Simulation summary

| Compound | Symmetry | Case | measured | Functional | Remark | Result |
|---|---|---|---|---|---|---|
| Sn2Co2Ca | I4/mmm, no. 139 | - | - | HISS | - | calculated energy gap 0.0 eV |
| Pd3S | Cmcm, no. 63 | +1% biaxial strain in the (010) plane | unstrained Pd3S (Ama2): density = 9.58 g/cm³ (single crystal) | DFT-r2SCAN | - | cell length a 7.432 Å; lattice constant b 5.304 Å; unit cell dimension c 6.471 Å; crystallographic density Dx 9.148 g/cm3; average distance from each atom to its closest neighbor 2.319 Å; minimum distance from Pd to its nearest neighbors 2.299 Å |
| Hf6PdGa2 | P-62m | - | - | DFT-HSE06 | doubtful: it includes the strain energy of another functional's geometry | formation enthalpy -0.5 eV/atom |
| Ga2Co4Y2La | C2/m, no. 12 | - | - | SevenNet-l3i5 (machine-learned potential) | - | formation enthalpy -0.4 eV/atom |
| HfGeO4 | Cmmm, no. 65 | -1.2% biaxial strain in the (100) plane | unstrained HfGeO4 (I41/a): volume = 10.34 Å³/atom (diffraction) | DFT-PBEsol | - | volume per atom 11 Å³/atom |
| ErAlB2O6 | R-3 | - | - | SevenNet-0 (machine-learned potential) | - | B0 161 GPa |
| W5Nb2Ta | Cmmm, no. 65 | - | - | PET-MAD-S 1.6 (machine-learned potential) | - | B0 188 GPa |
| C4H10N4Se2 | P-1, no. 2 | at 4 GPa | - | HSE06+D3 | - | calculated Eg (direct) 3.926 eV |
| CsHI2 | I4/mcm | -1% uniaxial strain along [100] | - | DFT (LDA) | - | directionally averaged hole effective mass (harmonic mean) 0.805 m_0; total energy per atom referenced to zero strain 0.156 meV atom⁻¹; uniaxial stress (tension positive) -0.123 GPa |
| L12 TiPt3 | Pm-3m | -1% uniaxial strain along [001] | - | TPSS | - | electronic DOS in a window of about ±0.2 eV centered on the Fermi energy 0.473 states/eV per atom; Fermi-surface average of vF 2.413 10⁵ m/s; total energy per atom referenced to zero strain 1.117 meV atom⁻¹; uniaxial stress (tension positive) -2.215 GPa |
| Ni4MnPd4 | I4/mmm, no. 139 | - | - | DFT-HSE06 | - | electronic DOS in a window of about ±0.2 eV centered on the Fermi energy 0.294 states/eV per atom; spin polarisation of the electronic states near the Fermi level -30.71 %; maximum local spin moment 4.178 μ_B |
| Ge2ZrSnO6 | Pm, no. 6 | - | - | MACE-MPA-0 (machine-learned potential) | - | formation enthalpy -2.0 eV/atom |
| Sn2InCu12 | I4/m, no. 87 | - | - | WC | - | electronic DOS in a window of about ±0.4 eV centered on the Fermi energy 0.260 states/eV per atom |
| TaLaN2O | Fmmm, no. 69 | started as Fmmm | - | DFT-PBEsol | - | formation enthalpy -2.1 eV/atom |
| SnHf2S5Se | P3m1, no. 156 | - | - | TASK | - | effective mass of electrons 0.54 m_0 |
| SnSr2Ba2S5 | P1, no. 1 | P1 order with 56% unlike pairs | - | DFT (LDA) | doubtful: it includes the strain energy of another functional's geometry | energy relative to the ordered Cm structure -6.101 meV atom⁻¹ |
| Ge4SnO5 | I4 | - | - | DFT-r2SCAN | - | effective mass of electrons 0.77 m_0 |
| Ti2Si2O7 | C2/m, no. 12 | +2.25% uniaxial strain along [010], other dimensions held | - | DFT-HSE06 | - | total magnetic moment per atom 0.2 μ_B/atom |
| Tl3ZnAsSe4 | P1, no. 1 | +1% biaxial strain in the (001) plane | - | DFT-HSE06 | - | d_max from Tl to its first coordination shell 2.719 Å; lattice strain perpendicular to the (001) planes -0.642 % |
| AgMgCl3 | P2_1/m, no. 11 | - | - | r2SCAN+D4 | doubtful: it includes the strain energy of another functional's geometry | formation enthalpy -1.6 eV/atom |
| YPtPdIn | P63mc | - | - | DFT-r2SCAN | - | volume per atom 20 Å³/atom |
| TaRb2Br6 | Fm-3m, no. 225 | - | - | BEEF-vdW | without LO-TO splitting | ω_max(Γ) 200 cm⁻¹ |
| Zn6Fe | Fm-3m, no. 225 | spins ferromagnetic | - | DFT-PBEsol | - | total magnetic moment per atom 0.1 μ_B/atom |
| Zn4AlGaO7 | P63/mmc | +1.5% biaxial strain in the (0001) plane | - | DFT-PBEsol | - | effective mass of electrons 0.20 m_0 |
| Pb3MoO6 | C2/m | -3% biaxial strain in the (001) plane | - | DFT-PBEsol | - | volume per atom 15 Å³/atom |
| Pd2Au3CuIn3 | P-62m | at 5 GPa | - | revTPSS | - | electronic DOS in a window of about ±0.2 eV centered on the Fermi energy 0.307 states/eV per atom |
| CaCsSbCl6 | P312, no. 149 | - | - | DFT (LDA) | doubtful: it relaxed to a cell whose proportions differ from the given one's by over 8%; without LO-TO splitting | ω_max(Γ) 278 cm⁻¹ |
| BiAgCs2Cl6 | P4/mmm, no. 123 | P4/mmm order with 67% unlike pairs | BiAgCs2Cl6 (Fm-3m): volume = 31.43 Å³/atom (293 K, diffraction) | DFT-PBEsol | - | volume per atom 31 Å³/atom |
| CoZrScSi2 | C2/m, no. 12 | - | - | PET-OMat-S (machine-learned potential) | - | B0 138 GPa |
| GaY3Se2 | Immm, no. 71 | at 1.5 GPa | - | DFT-r2SCAN | - | calculated energy gap 0.0 eV |
| CuAgNiSn2 | P3m1 | - | - | MACE-MPA-0 (machine-learned potential) | - | frequency of the lowest Γ-point optical mode (negative values denote imaginary frequencies) 74.84 cm⁻¹ |
| LiAgC2 | P-6m2 | +3% biaxial strain in the (0001) plane, other dimensions held | - | DFT-r2SCAN | - | calculated energy gap 1.7 eV |